According to HSE06 hybrid DFT, YH$_2$S$_2$I (#11) has a computed lowest direct bandgap of 3.15 eV. According to r2SCAN meta-GGA, MnS$_2$ (#14) has a total magnetic moment per atom of 0.00 μ_B/atom. According to r2SCAN+U, Cr$_2$V$_7$O$_{10}$ (#2) has a density ρ of 5.28 g cm⁻³. At the r2SCAN+rVV10 level, Cd$_3$GaSb$_3$ (#20) shows a mean atomic volume of 29.1 Å³ per atom. At the r2SCAN meta-GGA level, LaPd$_2$Ga (#62) shows a density ρ of 8.81 g cm⁻³, an E$_{compound}$ − E$_{competing}$ phases of -23 meV atom⁻¹, a cohesive energy per atom of 4.64 eV atom⁻¹ and a D(E$_F$) of 0.46 per eV per atom. According to r2SCAN meta-GGA, Pb$_3$ZrO$_8$ (#148) has a shear elastic modulus of 78 GPa and an E of 205 GPa. According to r2SCAN meta-GGA, MnScO3 (P63cm) has a density ρ of 4.51 g cm⁻³, an E$_{compound}$ − E$_{competing}$ phases of -28 meV atom⁻¹ and a cohesive energy per atom of 6.15 eV atom⁻¹. As measured, it has a density of 4.48 g/cm³ (hexagonal, LuMnO3 type, X-ray). According to r2SCAN meta-GGA, PtSi$_3$P$_2$ (#1) has a density ρ of 5.51 g cm⁻³, an E$_{compound}$ − E$_{competing}$ phases of -61 meV atom⁻¹ and a cohesive energy per atom of 4.87 eV atom⁻¹. According to r2SCAN meta-GGA, Mo3Se2I2 (P1) has a total magnetic moment per atom of 0.00 μ_B/atom. According to r2SCAN meta-GGA, LiCuBe (#129) has a bulk modulus B of 50 GPa. According to HSEsol, NbS$_2$I$_2$ (#12) has a mean atomic volume of 29.5 Å³ per atom. According to r2SCAN+rVV10, Rb2BaCrI6 (P21/c) (remark: the magnetic order is undecided) has a total magnetic moment per atom of 0.40 μ_B/atom. According to r2SCAN meta-GGA, Ni(OH)2 (Pmn21) has a largest local moment of 1.63 Bohr magnetons, a saturation magnetisation μ_0M_s of 0.00 T and an E(lowest non-FM order) − E(FM) of -39.9 meV per magnetic atom. Measurements on Ni(OH)2 (beta, brucite type, P-3m1) find an ordered moment of 2 μB (powder, for Ni, neutron diffraction). At the r2SCAN meta-GGA level, Cs4CuO4 (P42/nmc) shows a largest local moment of 0.99 Bohr magnetons, a saturation magnetisation μ_0M_s of 0.16 T and an E(lowest non-FM order) − E(FM) of 1 meV per magnetic atom. According to DFT (PBE), Cs$_2$SnCl$_6$ (#164) has a formation energy per atom of -1.54 eV atom⁻¹. According to HSE06 hybrid DFT, Na$_2$Zn$_6$O$_7$ (#174) has a computed lowest direct bandgap of 2.69 eV. According to r2SCAN+U, Mg$_{10}$Ni$_5$O$_{16}$ (#139) has a total magnetic moment per atom of 0.00 μ_B/atom. At the r2SCAN meta-GGA level, a (150)-oriented orthorhombic MoB surface shows a work function Φ of 4.64 eV. At the r2SCAN+rVV10 level, Li$_7$Co$_2$F$_{11}$ (#2) shows a density ρ of 3.32 g cm⁻³, an E$_{compound}$ − E$_{competing}$ phases of 51 meV atom⁻¹ and a cohesive energy per atom of 4.42 eV atom⁻¹. At the r2SCAN+rVV10 level, BaAu$_2$SiS$_4$ (#23) shows a total magnetic moment per atom of 0.00 μ_B/atom. At the r2SCAN meta-GGA level, Li$_2$B$_2$S$_5$ (#63) shows a density ρ of 1.82 g cm⁻³, an E$_{compound}$ − E$_{competing}$ phases of 7 meV atom⁻¹ and a cohesive energy per atom of 4.19 eV atom⁻¹. According to DFT (PBE), Ti3Cu2Si3 (Cmcm) has a density ρ of 5.18 g cm⁻³, an E$_{compound}$ − E$_{competing}$ phases of 40 meV atom⁻¹, a cohesive energy per atom of 5.14 eV atom⁻¹ and a D(E$_F$) of 0.58 per eV per atom. At the r2SCAN+rVV10 level, Hg$_3$CrO$_6$ (#2) shows a shear elastic modulus of 17 GPa and an E of 47 GPa. According to HSEsol, RbSn$_2$Cl$_5$ (#140) has a mean atomic volume of 28.3 Å³ per atom. At the r2SCAN meta-GGA level, Gd$_2$Co$_2$Ru$_3$Ga$_9$ (#139) shows a largest local moment of 7.08 Bohr magnetons, a saturation magnetisation μ_0M_s of 0.00 T and an absolute DOS spin polarization at E$_F$ of 0.0 %. According to DFT (PBE), Ce2Co3Ga (R-3m) has a formation energy per atom of -0.32 eV atom⁻¹. According to r2SCAN meta-GGA, Ce$_3$Ga$_2$B$_{12}$ (#65) has a density ρ of 5.57 g cm⁻³, an E$_{compound}$ − E$_{competing}$ phases of 16 meV atom⁻¹, a cohesive energy per atom of 6.00 eV atom⁻¹ and a D(E$_F$) of 0.34 per eV per atom. At the r2SCAN+rVV10 level, K2NbTlPo4 (I-42m) shows a total magnetic moment per atom of 0.00 μ_B/atom. At the r2SCAN+U level, RbMnF$_4$ (#55) shows a mean atomic volume of 15.5 Å³ per atom. In the lab, RbMnF4 (P21/c) shows a volume of 15.33 Å³/atom (293 K, diffraction). At the r2SCAN meta-GGA level, TlOF (R-3m) shows a density ρ of 9.99 g cm⁻³, an E$_{compound}$ − E$_{competing}$ phases of 56 meV atom⁻¹, a cohesive energy per atom of 3.27 eV atom⁻¹ and a D(E$_F$) of 0.01 per eV per atom. As measured, TlOF (cubic, I213) has a density of 9.9 g/cm³. According to HSE06 hybrid DFT, BaSrAg2As2 (P-3m1) has a computed lowest direct bandgap of 0.48 eV, a density ρ of 6.18 g cm⁻³ and an E$_{compound}$ − E$_{competing}$ phases of -1 meV atom⁻¹. At the r2SCAN meta-GGA level, CaPdF$_6$ (#148) shows a mean atomic volume of 14.2 Å³ per atom. Experimentally, it has a volume of 14.18 Å³/atom (diffraction).